Within optB88-vdW, a (11-20)-oriented HfZrB4 surface (#191) (film thickness 7.9 Å) is found to have a calculated band gap of 0.00 eV.
a (1 1 0)-oriented Sc4ZrNi5 surface (#123) (film thickness 4.4 Å) was studied in PBEsol, where its surface formation energy equals 1.37 J/m².
Experiment gives VMoO5 (P4/n) a band gap of 1.6 eV (photoacoustic spectroscopy). Within revPBE0, VMoO5 (#85) (remark: doubtful) is found to have a calculated maximum bandgap in the neighbourhood of the Fermi energy of 3.294 eV.
The (100) surface of Au5BiS4 (P-1) (8.1 Å film) was studied in r2SCAN+SOC, where its calculated band gap equals 0.76 eV.
Within CAM-B3LYP, neutral antisite Ag on the K sublattice (AgK) in CsKAgSb (#11) (32 atoms per supercell) is found to have a calculated maximum bandgap in the neighbourhood of the Fermi energy of 3.849 eV and a calculated HOMO-LUMO energy gap ΔEHL of 3.849 eV.
Within OFR2, Pt3Au2Cu4 (#12) (remark: doubtful: it includes the strain energy of another functional's geometry) is found to have a ΔEf of -0.08 eV atom⁻¹.
Within PBEsol, a neutral H interstitial in Nb2IrSi2 (C2/m) (30-atom cell, from the pure elements) is found to have a ΔEf of -0.06 eV.
Within EAM (force field), W2Mo (#139) is found to have a mean atomic volume of 15.9 Å^3/atom.
A neutral In-site vacancy (VIn) (site 7 of 8) in In8N5As3 (#156) (48 atoms per supercell) was studied in HSE06 (remark: doubtful), where its D(E) averaged from about 0.4 eV below to about 0.4 eV above EF equals 0.098 states/eV per atom.
An As dopant on an In site (AsIn) in PdIn (#221) (1/16 substitution) was studied in BEEF-vdW (remark: doubtful: it includes the strain energy of another functional's geometry), where its ΔE_sub equals 0.47 eV.
An Al dopant on a Zn site (AlZn) (site 1 of 4) in MgZnSe2 (#8) (1/8 substitution) was studied in SevenNet-0 (machine-learned potential), where its ΔE_sub equals -0.35 eV.
Within PBEsol, an O dopant on a N site (ON) (site 2 of 3) in Ti7C2N5 (#166) (dopant: O, 20%) is found to have a D(E) averaged from about 0.4 eV below to about 0.4 eV above EF of 0.419 states/eV per atom.
A neutral Sn vacancy (site 1 of 3) in Sr2Cu3ZnSn4 (P-4m2) (30-atom cell, from the pure elements) was studied in PBEsol, where its ΔEf equals 1.48 eV.
Y2CrAgC (#123) was studied in PBEsol+DMFT, where its largest long-lived d-shell local moment in the paramagnetic state equals 2.570 μB and its largest instantaneous d-electron local moment equals 3.010 μB.
A neutral Al-site vacancy (VAl) in Mg3PdGa2Al3 (#157) (supercell size: 27 atoms, reference: pure elements) was studied in rSCAN (remark: doubtful: it includes the strain energy of another functional's geometry), where its ΔEf equals 1.52 eV.
Within MS-B86bl, an Ir dopant on a Pt site (IrPt) (site 1 of 3) in Fe2Co3Pt5 (#123) (dopant: Ir, 20%) is found to have a D(E) averaged from about 0.4 eV below to about 0.4 eV above EF of 0.801 states/eV per atom, a spin polarisation near the Fermi level of -26.99 %, a cell spin magnetic moment of 14.24 μB and a maximum local spin moment of 3.120 μB.